{"formula": "TiOF₂", "sg": "P4mm, No. 99", "xc": "rev-vdW-DF2", "atomic volume [Å³/atom]": 14}
{"formula": "Ba₅O₆", "sg": "I4mm, No. 107", "xc": "r2SCAN", "net magnetization [μB/atom]": 0.0}
{"formula": "AlGeTe", "sg": "R-3m, No. 166", "xc": "r2SCAN+D4, averaged at 300 K", "mean hole effective mass m_h* [mₑ]": 0.36}
{"formula": "SnGa₂Mg₅", "sg": "P4/mmm, No. 123", "xc": "r2SCAN, from the optical spectrum", "ω_p,intra [eV]": 7.77}
{"formula": "SnSb₂Te₃", "sg": "P-3m1, No. 164", "xc": "r2SCAN", "ΔE_f [eV per atom]": 0.0}
{"formula": "ScCuSe₂", "sg": "C2/m, No. 12", "xc": "r2SCAN", "net magnetization [μB/atom]": 0.0}
{"formula": "Be₃CuMo₂", "sg": "P6₃/mmc, No. 194", "xc": "linear response in PBEsol", "dimensionless e-ph coupling constant": 0.20}
{"formula": "CsClO₂", "sg": "Cmcm, No. 63", "xc": "r2SCAN+rVV10", "static ε_r": 6}
{"formula": "RbBr₂", "sg": "I4/mmm, No. 139", "xc": "r2SCAN+rVV10", "mass density [g/cm³]": 3.56, "decomposition energy (negative if stable) [meV atom⁻¹]": 30, "cohesive energy (E_coh) [eV per atom]": 2.61}
{"formula": "NdB6", "sg": "Pm-3m", "xc": "r2SCAN", "atomic volume [Å³/atom]": 10, "lab value": "volume 10.05 Å³/atom (diffraction)"}
{"formula": "AgYSe₂", "sg": "P3m1, No. 156", "xc": "HSE06", "net magnetization [μB/atom]": 0.0}
{"formula": "Sn₃NiBa", "sg": "I4mm, No. 107", "xc": "PBEsol", "ρ(300 K) [μΩ-cm]": 19}
{"formula": "Fe₃O₄", "sg": "Imma, No. 74", "xc": "r2SCAN+U", "μ_0M_s [T]": 0.62, "lab value": "Fe3O4 (inverse spinel, Fd-3m): saturation magnetisation 0.603 T (saturation)"}
{"formula": "K3BC2N2", "sg": "I4/mmm", "xc": "r2SCAN+rVV10", "ΔE_f [eV per atom]": -0.2}
{"formula": "AgSbP2Se6", "sg": "P21", "xc": "r2SCAN+rVV10", "atomic volume [Å³/atom]": 25}
{"formula": "WI4F2", "sg": "I4/mmm", "case": "no spin", "xc": "rev-vdW-DF2", "ΔE_f [eV per atom]": -0.9}
{"formula": "IrKTe₂", "sg": "P-3m1, No. 164", "xc": "r2SCAN+rVV10", "mass density [g/cm³]": 7.28, "decomposition energy (negative if stable) [meV atom⁻¹]": 22, "cohesive energy (E_coh) [eV per atom]": 4.02}
{"formula": "Pd₂BaGe", "sg": "P6₃/mmc, No. 194", "xc": "phonons alone in PBEsol, at 300 K", "electron mean free path at 300 K [nm]": 5.6}
{"formula": "Y6RuGa", "sg": "P21/m", "xc": "r2SCAN, from the Fermi surface", "mean plasma frequency [eV]": 1.44}
{"formula": "Al₃GaPt₂", "sg": "P-4m2, No. 115", "xc": "r2SCAN+rVV10", "net magnetization [μB/atom]": 0.0}
{"formula": "YSGG (Ga₃Sc₂Y₃O₁₂)", "xc": "r2SCAN, of the electrons alone, at long wavelengths", "optical refractive index": 1.975, "birefringence": 0.000, "lab value": "refractive index 1.93 (garnet, at 1060 nm)"}
{"formula": "LaSb₅O₁₂", "sg": "R-3m, No. 166", "xc": "r2SCAN", "static ε_r": 12}
{"formula": "Bi3TeBr7", "sg": "P3", "xc": "HSE06+D3", "net magnetization [μB/atom]": 0.0}
{"formula": "LaPdSb2", "sg": "P4/nmm", "xc": "r2SCAN+rVV10", "theoretical E_gap [eV]": 0.0}